compound	space group	system	lab value	method	remark	result
Mn4Pd	I4/m	-	-	DFT (r2SCAN)	-	bulk modulus 97 GPa
Si3B4	Pm	-	-	DFT (r2SCAN)	-	ΔHf 0.1 eV per atom
Sc3Sn4B	P222_1	-	-	DFT (r2SCAN)	-	magnetic moment per atom 0.0 μ_B/atom
AgNbO3	C2/c	-	AgNbO3 (Pbcm): volume 12.15 Å³/atom (292 K, diffraction)	DFT (r2SCAN)	-	volume per atom 16 Å³ per atom
La3O4	R-3m	-	-	DFT (r2SCAN)	-	volume per atom 18 Å³ per atom
CaAuAs(10-13) slab	P6_3/mmc	-	-	r²SCAN+rVV10	-	surface energy γ 0.9 J/m2
CrCl	I4/mmm	-	-	hybrid DFT (HSE06)	-	calculated lowest direct bandgap 1.86 eV
Y4RhPt6Ge6	Im-3m	-	-	DFT (r2SCAN)	-	bulk modulus 141 GPa
LiVO2	I41/amd	-	-	r²SCAN+U	-	magnetic moment per atom 0.0 μ_B/atom
Zr2TaTc2C3	I4/mmm	-	-	DFT (r2SCAN)	-	ΔHf -0.7 eV per atom
ZnAs2	I4_1/amd	-	ZnAs2 (P21/c): volume 23.29 Å³/atom (diffraction), formation enthalpy -73.61 kJ/mol (emf of a molten-salt cell)	the learned potential PET-MAD, at its own relaxed structure and not DFT's	-	V0 (MLIP-relaxed structure) 22.66 Å³ per atom; formation energy from a machine learning potential at its own optimized geometries -0.188 eV per atom; ML-potential decomposition energy (negative if stable, all structures relaxed with the same potential) 33 meV atom⁻¹
CdTe	R-3	-	CdTe (F-43m): density 5.85 g/cm³ (polycrystal, hot-pressed), cohesive energy 2.2 eV per atom	r²SCAN+rVV10	-	D_calc 5.07 g/cc; decomposition energy (negative if stable) 110 meV atom⁻¹; cohesive energy of the solid 2.31 eV per atom
BaMnNi3ZnGaGeAs	P4/nmm	-	-	DFT (r2SCAN)	the magnetic order is undecided	magnetic moment per atom 0.5 μ_B/atom
Al2Ge2O7(-121) slab	P-1	-	-	DFT (r2SCAN)	-	IP 7.8 eV
TlCu3ZnS3	Pmm2	-	-	DFT (r2SCAN)	-	magnetic moment per atom 0.0 μ_B/atom
rock-salt ScN	-	-	smallest direct gap 2.1 eV (rock-salt)	hybrid DFT (HSE06)	-	calculated lowest direct bandgap 2.01 eV
B2O3	Cc	-	-	DFT (r2SCAN)	-	calculated lowest direct bandgap 7.59 eV
Ca3TiO5	P-1	-	-	DFT (r2SCAN)	-	volume per atom 13 Å³ per atom
Mn(SO4)F	P-1	-	-	r²SCAN+U	-	calculated electronic band gap 1.4 eV
ScWRe2C3	P3m1	(0001) surface	-	DFT (r2SCAN)	-	surface energy γ 3.3 J/m2
Rh2WO7	P2_1/c	-	-	r²SCAN+rVV10	-	ΔHf -1.5 eV per atom
Fe2VO5	C2/c	-	-	r²SCANh	-	calculated lowest direct bandgap 0.56 eV; D_calc 4.16 g/cc; decomposition energy (negative if stable) 73 meV atom⁻¹
Gd2Zn2O5	C2221	-	-	DFT (r2SCAN)	-	ΔHf -2.6 eV per atom
Ta2RhZn	P4/mmm	-	-	DFT (r2SCAN)	-	ΔHf -0.4 eV per atom